When hexagonal Sc3Ni2ZnAl3 (space group P-6, #174) is calculated with r2SCAN meta-GGA, the bulk modulus is 108 GPa.

We ran r2SCAN meta-GGA on tetragonal SrPdSn3 (space group I4mm, #107) and found that its bulk modulus is 64 GPa.

When KZnBi2 (space group I4/mmm) is calculated with r2SCAN+rVV10, the bulk modulus is 26 GPa.

When orthorhombic ReCoOsB2 (space group Imm2, #44) is calculated with r2SCAN meta-GGA, the bulk modulus is 376 GPa.

We ran r2SCAN meta-GGA on tetragonal CrFeCoGe (space group I-4m2, #119) and found that its bulk modulus is 165 GPa.

When rhombohedral Mg2AlSbO6 (space group R3, #146) is calculated with r2SCAN meta-GGA, the bulk modulus is 173 GPa.

We ran r2SCAN meta-GGA on orthorhombic Hf3Ni4Be2Si2 (space group Immm, #71) and found that its bulk modulus is 175 GPa.

When zinc-blende germanium carbide is calculated with r2SCAN meta-GGA, the bulk modulus is 190 GPa.

When tetragonal NiCu6Zn (space group P4/mmm, #123) is calculated with r2SCAN meta-GGA, the bulk modulus is 165 GPa.

When monoclinic CuGe2P3 (space group Cc, #9) is calculated with r2SCAN meta-GGA, the bulk modulus is 90 GPa. In experiments on CuGe2P3 (E1, F-43m), the bulk modulus is 86.7 GPa.

We ran r2SCAN meta-GGA on hexagonal PaB2 (space group P6/mmm, #191) (NM calculation) and found that its bulk modulus is 199 GPa.

When cubic Pd3Al (space group Pm-3m, #221) is calculated with r2SCAN meta-GGA, the bulk modulus is 182 GPa.

When brannerite-type cadmium metavanadate is calculated with r2SCAN+rVV10, the bulk modulus is 107 GPa.

When L12 TiCo3 (space group Pm-3m, #221) is calculated with r2SCAN meta-GGA, the bulk modulus is 201 GPa.

When NiCuBeSi (space group P4/nmm) is calculated with r2SCAN meta-GGA, the bulk modulus is 185 GPa.

When chalcopyrite copper aluminum sulfide (space group I-42d, #122) is calculated with r2SCAN+rVV10, the bulk modulus is 91 GPa. Experiment gives CuAlS2 (I-42d) a bulk modulus of 99 GPa (300 K, X-ray diffraction under pressure).

When cubic MnIr3 (space group Pm-3m, #221) is calculated with r2SCAN meta-GGA, the bulk modulus is 287 GPa.

When monoclinic NaF2 (space group C2/m, #12) is calculated with r2SCAN+rVV10, the bulk modulus is 40 GPa.

We ran r2SCAN meta-GGA on rhombohedral Zr2HgS (space group R-3m, #166) and found that its bulk modulus is 116 GPa.

When hexagonal LaRhIn (space group P-62m, #189) (NM calculation) is calculated with r2SCAN meta-GGA, the bulk modulus is 91 GPa.

We ran r2SCAN meta-GGA on tetragonal URu2Si2 (space group I4/mmm, #139) and found that its bulk modulus is 168 GPa. When it is measured, the bulk modulus is 137 GPa (fct, adiabatic, approximate).

We ran r2SCAN+rVV10 on orthorhombic RbTe (space group Pbam, #55) and found that its bulk modulus is 17 GPa.

We ran r2SCAN meta-GGA on LaRu2As2 (space group I4/mmm) and found that its bulk modulus is 110 GPa.

When trigonal CuSbCl (space group P-3m1, #164) is calculated with r2SCAN+rVV10, the bulk modulus is 41 GPa.

When rhombohedral ScCrF6 (space group R-3, #148) is calculated with r2SCAN+U, the bulk modulus is 20 GPa.

We ran r2SCAN meta-GGA on tetragonal VZn (space group P4/nmm, #129) and found that its bulk modulus is 135 GPa.

We ran r2SCAN meta-GGA on NiPd6Zn2Tl (space group P4/nmm) and found that its bulk modulus is 158 GPa.

When orthorhombic Cu2GaSe2I (space group Cmc2_1, #36) is calculated with r2SCAN+rVV10, the bulk modulus is 62 GPa.

When orthorhombic ScNiZn (space group Cmcm, #63) is calculated with r2SCAN meta-GGA, the bulk modulus is 115 GPa.

When MgBi (space group R-3m) is calculated with r2SCAN+rVV10, the bulk modulus is 41 GPa.

When hexagonal Li3SbSe3 (space group P6_3, #173) is calculated with DFT (PBE), the bulk modulus is 15 GPa.

We ran r2SCAN meta-GGA on OsAsTe (space group P21/c) and found that its bulk modulus is 145 GPa.